DFT results

Tl2Ni2O5 (space group P4/mmm) by r2SCAN+U => O 2p electron count per atom (filled states) 5.0, mean energy of the filled oxygen 2p states measured from the Fermi level -3.02 eV
C2H6O2N4 (space group P21/c) by r2SCAN+rVV10 shifted to the HSE06 gap => long-wavelength refractive index 1.74, clamped-ion dielectric permittivity ε(∞) 3.03, n at 589 nm 1.78, birefringence in the long-wavelength limit 0.336, Δn(589 nm) 0.377, Abbe no. 24
NaO4 (space group P4/mbm) by r²SCAN => in-plane electron effective mass m*ab 6.4 m_0
GeVF5 (space group C2/c) by HSE06 => max abs(m) in V atomic spheres 1.52 Bohr magnetons
BiSnZnSb (space group R3m) by r2SCAN+rVV10 => mean energy of the filled antimony 5p states measured from the Fermi level -3.22 eV
TaWTe4 (space group Pmn21) by r2SCAN+rVV10 => Drude plasma energy ħΩ_p 2.38 eV, root-mean-square Fermi velocity 3.92 ×10⁵ m/s, ρλ 36.1 ×10⁻¹⁶ Ω m², min. plasma freq. 1.29 eV, plasma frequency along the direction where it is highest 3.34 eV, ρ × λ (best axis) 20.4 ×10⁻¹⁶ Ω m²
Mg4TeSe3 (space group R3m) by GW (G0W0 from r2SCAN) => theoretical Eg (direct) 3.38 eV, QP weight at the VBM 0.79, Z_CBM 0.82, theoretical band gap with SOC 3.12 eV, theoretical min. direct gap (incl. SOC) 3.12 eV
MoF3 (molybdenum(III) fluoride) (space group R-3c) by r2SCAN+U => mean atomic volume 14 Å^3/atom [measured: volume = 14.10 Å³/atom (diffraction)]
Zn3Y (space group Pnma) by r²SCAN => reflection dip wavelength λ_dip 500 nm, reflectance at the dip 53 %
Cs6VF12 (space group R-3) by r²SCAN => magnetic polarization J 0.022 T, P(EF) -100 %
Au4MgSc3 (space group R-3m) by r²SCAN => ρλ along the worst axis 18.6 ×10⁻¹⁶ Ω m²
MnAg3Br2Cl6 (space group C2/m) by HSE06 => theoretical Eg (direct) 0.84 eV
CrZnMg30O32 (space group P4/mmm) by r2SCAN+U => electron band mass 34.00 m_0
NbAg2LiSe4 (space group P-42m) by HSE06 => theoretical Eg (direct) 2.07 eV, theoretical band gap with SOC 1.90 eV
AgBa2TeO6 (space group I4/m) by r²SCAN => paramagnetic Curie temperature θp -47 K
NaCdPO4 (sodium cadmium orthophosphate) (space group Pnma) by r²SCAN => shear modulus 37.5 GPa, Young's modulus E 98.5 GPa, Poisson ratio 0.31, crystallographic density Dx 4.29 g/cc, bulk modulus 87.3 GPa, elastic anisotropy index Aᵁ 0.17
Zn3Pt2Ba (space group Cmcm) by r²SCAN => bandwidth of hyperbolic dispersion 0.00 eV, interband ε2 averaged over 800–2500 nm 41
AlZn4Cu (space group Fmmm) by r²SCAN => optical absorption per unit volume of a small spherical particle in water between 400 and 700 nm 7.8 μm²/μm³, optical absorption per unit volume of a small spherical particle in water between 700 and 1350 nm 2.6 μm²/μm³
Au8Ag2Mg (space group C2/m) by r²SCAN => reflection dip wavelength λ_dip 420 nm, reflectance at the dip 39 %
K4I3Cl (space group Cmmm) by r2SCAN+rVV10 shifted to the HSE06 gap => index of refraction for a-polarized light (589 nm) 1.73, refractive index nb at 589 nm 1.72, RI at 589 nm (along c) 1.72
Y5Zr (space group Cmmm) by r²SCAN => DOS at the Fermi level 0.91 per eV per atom
YLa4N5 (space group I4) by r2SCAN + SOC => valence-band split-off energy 0.30 eV, spin-orbit-induced spin splitting in the valence band 0.00 meV, linear-in-k valence-band spin-splitting parameter 0.15 eV Å, magnitude of the conduction-band spin splitting 0.00 meV
AlGaCaSr (space group Amm2) by r²SCAN => shortest Ga–Al distance 2.58 Å, shortest Ca–Ga distance 3.25 Å, shortest Sr–Al distance 3.36 Å
NbLi6CsO6 (space group R-3m) by r²SCAN => electric field gradient Vzz at O 0.50 ×10²¹ V/m², EFG asymmetry parameter η at the O site 0.80, absolute value of eQV_zz/h at the oxygen nucleus 0.312 MHz, frequency of the uppermost O NQR line 0.085 MHz